First-principles data

Within HISS, Ag₂MgSiS₄ in I-4 is found to have an average volume per atom of 21.7 A^3/atom.
Mg₅CaP₄ in P-3m1 (+0.8% biaxial strain in the (0001) plane) was studied in r2SCAN, where its strain energy equals 1.261 meV atom⁻¹ and its mean in-plane stress (negative in compression) equals 1.216 GPa.
Within r2SCAN, AlSrF₆ in Fm-3m (+3.6% biaxial strain in the (001) plane, other dimensions held) is found to have a mean nearest-neighbour distance of 1.884 angstrom, a shortest F–neighbor distance in the first coordination shell of 1.792 angstrom and a longest F–X distance (X = first-shell neighbor) of 1.821 angstrom.
Within PET-OMAD-S+D3(BJ) (machine-learned potential), AgMgCsS₂ in Cmme (+3% biaxial strain in the (010) plane) (remark: without LO-TO splitting) is found to have a highest Γ-point phonon frequency of 386 cm-1.
Ni₄AlCa in F-43m (on the lattice of CaMgNi4) was studied in HSEsol (remark: without LO-TO splitting), where its highest Γ-point phonon frequency equals 310 cm-1.
Li4CaN2 in I41/amd was studied in r2SCAN, where its average volume per atom equals 12.8 A^3/atom.
Within HISS, C15 V₂Ta in Fd-3m is found to have a theoretical energy band gap of 0.00 eV. When it is measured, the band gap is 0 eV (C-15, a metal, no gap).
Ni₂FeMn₃ in P4/mmm (+3% biaxial strain in the (110) plane, other dimensions held) was studied in BLYP (remark: doubtful: the cells may be in different spin or electronic states, so their differences needn't come from the stated change), where its total magnetic moment per atom equals 2.36 μB per atom.
Ga₂Ti₆C in P4/mmm (-2% uniaxial strain along [001]) was studied in PET-MAD-S 1.6 (machine-learned potential), where its strain energy equals 1.933 meV atom⁻¹ and its uniaxial normal stress (compression negative) equals -2.112 GPa.
Ga₃Rh₂Ru in P4/mmm was studied in HSE06, where its E_form equals -0.82 eV/atom.
Within revTPSS, ordered Sr₀.₅Ca₀.₅O in P4/mmm (3 + 3 superlattice) is found to have an average volume per atom of 15.8 A^3/atom.
Within r2SCAN, CdZn₂HgTe₄ in Pm is found to have an effective mass of electrons of 0.07 m₀.
Within PET-MAD-S 1.6 (machine-learned potential), HfLu₂O₅ in Cmcm is found to have an average volume per atom of 14.8 A^3/atom.
Within r2SCAN, GaAl5N4P2 in P3m1 (remark: without LO-TO splitting) is found to have a highest Γ-point phonon frequency of 755 cm-1.
Mg2YSi2 in P4/mmm (+0.8% biaxial strain in the (001) plane) was studied in SCAN, where its average DOS within approximately ±0.2 eV of the Fermi level equals 0.311 states/eV per atom.
Cs3RbLi2P2 in Pm was studied in PBEsol, where its theoretical Eg (direct) equals 1.017 eV.
Within HSE06, BaGeAs in P-6m2 is found to have a theoretical energy band gap of 0.00 eV.
Bi₂IrLiO₆ in R3 (-3.6% biaxial strain in the (11-20) plane) was studied in PBEsol, where its average volume per atom equals 11.9 A^3/atom.
Ru₂MoHf₃ in P4/mmm was studied in HSE12s, where its second-order elastic constant C44 equals 72.64 GPa, its ν_VRH equals 0.320, its longitudinal acoustic velocity (polycrystalline average) equals 4.785 km s⁻¹, its S-wave velocity of the polycrystalline material equals 2.463 km s⁻¹ and its θD^el equals 318.0 K.
GaZn₂SrSi in I4mm (+0.8% uniaxial strain along [100]) was studied in HSE06 (remark: without LO-TO splitting), where its highest Γ-point phonon frequency equals 312 cm-1.
Within HSE06, Al₂GaScN₄ in Pmm2 is found to have a theoretical energy band gap of 3.80 eV.
Within r2SCAN, MoV₃N₄ in P-6m2 is found to have a crystal density of 7.115 g/cm^3, a mean nearest-neighbour distance of 2.079 angstrom, an a-axis lattice constant of 5.538 angstrom, a c lattice constant of 2.678 angstrom and an average V-site bond length (6 nearest neighbors) of 2.075 angstrom.
Within HSE06, RbCuSe in P-6m2 (on the lattice of KCuSe) is found to have a mean nearest-neighbour distance of 2.757 angstrom and an average Rb-site bond length (12 nearest neighbors) of 3.436 angstrom.
In₂Te in P-3m1 was studied in LDA, where its theoretical energy band gap equals 0.00 eV.
Within rMS-RPBEl, Au₃Mg in I4/mmm is found to have an average volume per atom of 17.1 A^3/atom. When Au3Mg (Cmcm) is measured, the volume is 16.92 Å³/atom (diffraction).
Cd₂MgSeTe₂ in Cm (at 8 GPa) was studied in DD-r2SCANH, where its theoretical Eg (direct) equals 2.714 eV.
Within r2SCAN, SnMo₂P in Pmn2₁ (on the lattice of Mo2AsP) is found to have an electron-phonon interaction constant lambda of 0.800 and an electron MFP at room temperature of 2.512 nm.
Bi₃Cs₄SbN₄ in Cm was studied in r2SCAN, where its crystal density equals 4.901 g/cm^3, its mean nearest-neighbour distance equals 2.511 angstrom, its a-axis lattice constant equals 18.43 angstrom, its unit-cell edge length b equals 5.390 angstrom, its c lattice constant equals 9.350 angstrom and its β (conventional cell) equals 102.9 degrees.
Tl₃TeBr in C2/m (-1.5% biaxial strain in the (100) plane) was studied in r2SCAN, where its strain energy equals 1.081 meV atom⁻¹ and its mean in-plane stress (negative in compression) equals -0.317 GPa.
AlGa₅P₂As₄ in R3 (+1.2% uniaxial strain along [1-100]) was studied in HSE06, where its theoretical Eg (direct) equals 1.524 eV, its strain energy equals 1.254 meV atom⁻¹ and its uniaxial normal stress (compression negative) equals 1.508 GPa.
Within PBEsol, Ag₃Ni₂Zr in P6/mmm is found to have a lowest zone-center optical phonon frequency (negative if imaginary) of -76.85 cm-1.
ordered PbSe₀.₅Te₀.₅ in Pmm2 was studied in HISS (remark: without LO-TO splitting), where its highest Γ-point phonon frequency equals 98 cm-1.